Simulation summary

NaTbS2 [R-3m], (11-20) surface plane, 4.0 Å thick film; DFT (PBEsol); highest spin magnetic moment among all atomic sites 5.856 Bohr magnetons
Fe2NiGa [F-43m], (110) surface, 4.0 Å film; DFT (PBEsol); highest spin magnetic moment among all atomic sites 2.730 Bohr magnetons
chromium(III) oxide chloride (CrOCl) [Pmmn], 2D form, 2-layer-thick film; r2SCAN+rVV10; highest spin magnetic moment among all atomic sites 2.910 Bohr magnetons
CrWN2 [R3m], (11-20) surface plane, 8.5 Å thick film; HSE06 hybrid DFT (remark: not the ground state); highest spin magnetic moment among all atomic sites 3.337 Bohr magnetons
ordered Cd0.4Zn0.6Te [Cm], neutral hydrogen in an interstitial position, 30-site supercell; N12-SX (remark: doubtful: differences from other cells or methods may come from unequal k-meshes, smearings or other settings); highest spin magnetic moment among all atomic sites 0.237 Bohr magnetons
Na2CrF4 [P21/c], (0 1 0) surface plane, 14.0 Å thick film; DFT (PBEsol); highest spin magnetic moment among all atomic sites 3.164 Bohr magnetons
Ba2LaRuO6 [R-3]; r2SCAN+D3(BJ) (remark: not the ground state); highest spin magnetic moment among all atomic sites 1.815 Bohr magnetons; vs expt.: Ba2LaRuO6 (P-1): ordered moment = 1.96 μB (powder, for Ru, neutron diffraction)
UPO4Cl [Cmcm], (001) surface, 3.5 Å film; HSE06 hybrid DFT; highest spin magnetic moment among all atomic sites 1.726 Bohr magnetons
SrRuPb2O6 [P21/c], (0 0 1) surface plane, 16.6 Å thick film; HSE06 hybrid DFT; highest spin magnetic moment among all atomic sites 1.554 Bohr magnetons
americium(III) oxybromide (AmOBr) [P4/nmm]; LDA+U; highest spin magnetic moment among all atomic sites 5.316 Bohr magnetons
MgCd2Zn3Te6 [Cm], neutral cadmium vacancy (site 1 of 2), 36-site supercell; DFT-LDA; highest spin magnetic moment among all atomic sites 0.002 Bohr magnetons
PtNiF2 [R-3m], (11-20) surface, 7.0 Å film; PBEsol+SOC; highest spin magnetic moment among all atomic sites 1.640 Bohr magnetons; magnitude of the largest atomic orbital magnetic moment 0.185 Bohr magnetons
TlCr5S8 [C2/m]; DFT (PBEsol) (remark: not the ground state; doubtful: it relaxed to a cell whose proportions differ from the given one's by over 8%); highest spin magnetic moment among all atomic sites 2.747 Bohr magnetons
CaCuPtO4 [Imma]; r2SCAN meta-GGA; highest spin magnetic moment among all atomic sites 0.615 Bohr magnetons; median photon energy of the optical transitions 5.878 eV
SrTa4O11 [P6322], carbon dopant on an oxygen site (site 3 of 3), 1/22 substitution; r2SCANh (remark: doubtful: differences from other cells or methods may come from unequal k-meshes, smearings or other settings); highest spin magnetic moment among all atomic sites 0.773 Bohr magnetons
BaOsF6 [R-3]; r2SCAN meta-GGA; highest spin magnetic moment among all atomic sites 1.214 Bohr magnetons